{"formula": "Li5NCl2", "sg": "No. 166", "case": "point defect Si_N, substituted fraction x = 1/4", "xc": "DFT-r2SCAN", "remark": "doubtful: the moment doesn't fit the electron count, so bands are partly filled on this k-mesh", "net spin moment of the cell [μB]": 0.778, "largest spin moment on one atom [μB]": 0.178}
{"formula": "Al6P4SbAs", "sg": "No. 8", "xc": "PET-MAD-S 1.6 (machine-learned potential)", "shear modulus (Hill average) [GPa]": 41.87, "Young's modulus (Hill average) [GPa]": 104.8, "highest zone-centre vibration of the computed cell [cm⁻¹]": 429.2, "energy of mixing from Al3P2As and Al3P2Sb in the Imm2 structure [meV/atom]": 8.707}
{"formula": "NbTaNa2O6", "sg": "No. 146", "xc": "WC", "remark": "doubtful", "hole mass (harmonic mean over directions) [m_e]": 4.275}
{"formula": "SnSiO4", "sg": "No. 113", "case": "neutral point defect V_O (3-fold site), 24-atom supercell, referenced to the pure elements", "xc": "DFT-PBEsol", "defect formation energy [eV]": 4.31}
{"formula": "Ni2LaSi", "sg": "No. 166", "xc": "DFT-PBE", "density of states within about 0.2 eV of the Fermi level [states/eV per atom]": 0.722, "mean Fermi velocity [10⁵ m/s]": 4.256}
{"formula": "lanthanum copper oxyselenide", "sg": "No. 129", "xc": "DFT-PBE", "lattice constant a [Å]": 4.076, "lattice constant c [Å]": 8.840, "density [g/cm³]": 6.725, "mean distance to the nearest neighbour [Å]": 2.456, "shortest distance between two atoms [Å]": 2.385, "measured": "a = 4.067, c = 8.801 Å"}
{"formula": "PtIrPd2Ge2Si2", "sg": "Pm", "xc": "MACE-MPA-0 (machine-learned potential)", "volume [Å³ per atom]": 15.6}
{"formula": "AlGaS3 (010)", "sg": "No. 12", "case": "d_slab = 3.6 Å", "xc": "HSE06@PBE", "calculated band gap [eV]": 2.55}
{"formula": "D022 Pd3Nb (100)", "case": "d_slab = 3.9 Å", "xc": "PET-MAD-S 1.6 (machine-learned potential)", "surface energy [J/m²]": 2.05}
{"formula": "ZnCdHg2S3Se", "sg": "Pmm2", "xc": "PET-MAD-S 1.6 (machine-learned potential)", "volume [Å³ per atom]": 24.9}
{"formula": "IrRu (110)", "sg": "No. 123", "case": "d_slab = 3.8 Å", "xc": "DFT-PBE", "density of states within about 0.2 eV of the Fermi level [states/eV per atom]": 1.900}
{"formula": "Hf3ZrO8", "sg": "P1", "xc": "PBE0@PBE", "calculated band gap [eV]": 6.52}